{"compound": "GeSi4", "space_group": "Cm", "method": "Tersoff (force field)", "volume [Å³ per atom]": 21}
{"compound": "PdNi3Ge4", "space_group": "Pm", "system": "-2.4% biaxial strain in the (010) plane", "method": "DFT (LDA)", "volume [Å³ per atom]": 13}
{"compound": "AsInPt6", "space_group": "P4/mmm", "method": "PET-MAD-S 1.6 (machine-learned potential)", "volume [Å³ per atom]": 16}
{"compound": "GePb4Sn3", "space_group": "P2", "system": "-2% [001] uniaxial strain", "method": "DFT-PBEsol", "volume [Å³ per atom]": 36}
{"compound": "V2TaMoS8", "space_group": "P-6m2", "system": "+1.5% biaxial strain in the (0001) plane", "method": "PBE+D3(BJ)", "volume [Å³ per atom]": 18}
{"compound": "CaCu5-type Cu5Sr", "space_group": "P6/mmm", "system": "+3% (0001) biaxial strain", "method": "AM05", "volume [Å³ per atom]": 16, "experiment": "unstrained Cu5Sr (P6/mmm): volume 16.21 Å³/atom (diffraction)"}
{"compound": "HfTi3O8", "space_group": "C2/m", "system": "+1.5% uniaxial strain along [001]", "method": "DFT-r2SCAN", "volume [Å³ per atom]": 11}
{"compound": "C3MoTaV", "space_group": "P3m1", "method": "DFT-r2SCAN", "volume [Å³ per atom]": 10}
{"compound": "AlGaIn2Se6", "space_group": "P-6m2", "system": "external pressure of 1.5 GPa", "method": "PW91", "volume [Å³ per atom]": 25}
{"compound": "Co2FeMoP2", "space_group": "P-62m", "system": "+3% [0001] uniaxial strain", "method": "DFT-r2SCAN", "remark": "doubtful", "volume [Å³ per atom]": 12}
{"compound": "CoSe (cobalt monoselenide)", "space_group": "Cmcm", "system": "+2% (001) biaxial strain", "method": "MACE-MPA-0 (machine-learned potential)", "volume [Å³ per atom]": 15, "experiment": "unstrained CoSe (P63/mmc): volume 15.12 Å³/atom (diffraction)"}
{"compound": "Ga2In4P3Sb3", "space_group": "Cm", "method": "DFT (LDA)", "volume [Å³ per atom]": 27}
{"compound": "L12 TaRh3", "space_group": "Pm-3m", "method": "rev-vdW-DF2", "volume [Å³ per atom]": 15, "experiment": "volume 14.38 Å³/atom (diffraction)"}
{"compound": "C3GeSnV3", "space_group": "Pmm2", "method": "DFT-r2SCAN", "volume [Å³ per atom]": 15}
{"compound": "GeSi4Sn", "space_group": "Cm", "system": "+1.6% [100] uniaxial strain", "method": "GFN1-xTB (tight binding)", "volume [Å³ per atom]": 26}
{"compound": "Pb3ZnS4", "space_group": "R-3m", "system": "at 1 GPa", "method": "DFT-PBEsol", "volume [Å³ per atom]": 23}
{"compound": "Mo5N8W3", "space_group": "P-6m2", "system": "external pressure of 20 GPa", "method": "DFT-r2SCAN", "volume [Å³ per atom]": 10}
{"compound": "Hf2Se6Zr", "space_group": "P-31m", "system": "external pressure of 3 GPa", "method": "PBE+D3(BJ)", "volume [Å³ per atom]": 23}
{"compound": "SbSe2Te2V", "space_group": "P2/m", "method": "DFT-PBEsol", "volume [Å³ per atom]": 26}
{"compound": "Ag", "space_group": "Fm-3m", "system": "+1% uniaxial strain along [001]", "method": "PET-OMat-S (machine-learned potential)", "volume [Å³ per atom]": 18, "experiment": "unstrained Ag (Fm-3m): volume 17.05 Å³/atom (293 K, diffraction)"}
{"compound": "GeSi2O6", "space_group": "C2", "method": "DFT-r2SCAN", "volume [Å³ per atom]": 13}
{"compound": "Ti4AlN3", "space_group": "P63/mmc", "system": "+2% biaxial strain in the (0001) plane", "method": "DFT-PBEsol", "volume [Å³ per atom]": 11, "experiment": "unstrained Ti4AlN3 (P63/mmc): volume 11.33 Å³/atom (diffraction)"}
{"compound": "GeSiN2", "space_group": "R3m", "method": "MACE-MPA-0+D3(BJ) (machine-learned potential)", "volume [Å³ per atom]": 13}
{"compound": "ZrSiS", "space_group": "P4/nmm", "method": "MACE-MPA-0+D3(BJ) (machine-learned potential)", "volume [Å³ per atom]": 16, "experiment": "volume 16.95 Å³/atom (diffraction)"}